Calculations on the (110) surface of LaYNi₂Ge₄ (space group Amm2) (4.4 Å thick film) with HSE06 (remark: doubtful: it includes the strain energy of another functional's geometry) yield a specific surface energy of 1.29 J/m^2.
With PBEsol, we obtain for Si-site Al in YPt₂Si (space group Pnma) (substituted fraction x = 1/8) a N(E) within ~0.4 eV of EF of 0.374 states/eV per atom.
Calculations on NiRu₇Si₁₂ (space group C222) with MACE-MPA-0 (machine-learned potential) yield a VRH shear modulus G of 98.58 GPa, a Hill Young's modulus EH of 256.1 GPa, a maximum zone-centre vibrational frequency of the computational cell of 456.5 cm^-1, a νH of 0.299, a polycrystalline longitudinal elastic wave velocity vl of 7.173 km/s and a transverse sound velocity vt of the polycrystalline aggregate of 3.841 km/s.
Calculations on Ag₁₂AlGa₅ (space group P-62m) with PET-OMat-S (machine-learned potential) yield a single-crystal elastic constant C44 of 23.84 GPa, a maximum zone-centre vibrational frequency of the computational cell of 230.6 cm^-1, a ΔE_mix vs. P-62m Ag₂Al and P-62m Ag₂Ga of -1.246 meV/atom, a νH of 0.344, a polycrystalline longitudinal elastic wave velocity vl of 3.688 km/s and a transverse sound velocity vt of the polycrystalline aggregate of 1.797 km/s.
Calculations on TaW4Mo (space group P21/m) with HSE03 yield a N(E) within ~0.4 eV of EF of 0.337 states/eV per atom.
Calculations on the (11-20) surface of SrCoGe₂ (space group R-3m) (8.0 Å thick film) with PBEsol yield a specific surface energy of 1.04 J/m^2.
Calculations on ordered GaP₀.₅As₀.₅ (space group P1) ((010) biaxial strain ε = +2% (a {110} plane of the underlying cubic structure)) with evGW@r2SCAN yield a computed widest gap in the density of states around EF of 1.748 eV and a computed highest occupied to lowest unoccupied eigenvalue gap of 1.748 eV. In experiments on unstrained GaP0.5As0.5 (alloy, F-43m), the band gap is 2.0 eV (300 K).
With HSE06, we obtain for Zr₃Ru₂Si₄ (space group C2/m) (remark: doubtful: it includes the strain energy of another functional's geometry) a ΔEf of -0.97 eV atom⁻¹.
With r2SCAN, we obtain for the (110) surface of In₃As₂Sb (space group Cmc2₁) (8.6 Å thick film) an E_vac − E_CBM of 3.83 eV.
Calculations on a neutral Zr-on-Hf antisite defect (site 3 of 3) in Hf₅ZrRu₆ (space group Cmmm) (cell size N_atoms = 36) with r2SCAN yield a N(E) within ~0.4 eV of EF of 0.234 states/eV per atom.
With MACE-MPA-0 (machine-learned potential), we obtain for the (010) surface of ZrGeO₄ (space group P2₁/c) (7.0 Å thick film) a specific surface energy of 0.90 J/m^2.
Calculations on Zr₄CrZn₃ (space group P4/mmm) with HISS yield a computed E_gap of 0.00 eV.
Calculations on AlN (space group Fm-3m) with HSEsol yield a computed E_gap of 6.03 eV. Measurements on AlN (phase not stated) find a band gap of 6.2 eV (298 K, second group's measurement, ±0.1 eV, optical absorption).
With r2SCAN, we obtain for the (101) surface of TiNi₂Si₃ (space group I4/mmm) (7.3 Å thick film) a work function of 4.57 eV.
With HSE03, we obtain for VSn₂PtS₇Te (space group Cm) a total magnetic moment per atom of 0.15 μB/atom.
With N12, we obtain for Rh-site Pt in CrRh₂Sn (space group P4/mmm) (substituted fraction x = 1/16) (remark: doubtful: it includes the strain energy of another functional's geometry) a substitutional energy of 0.05 eV.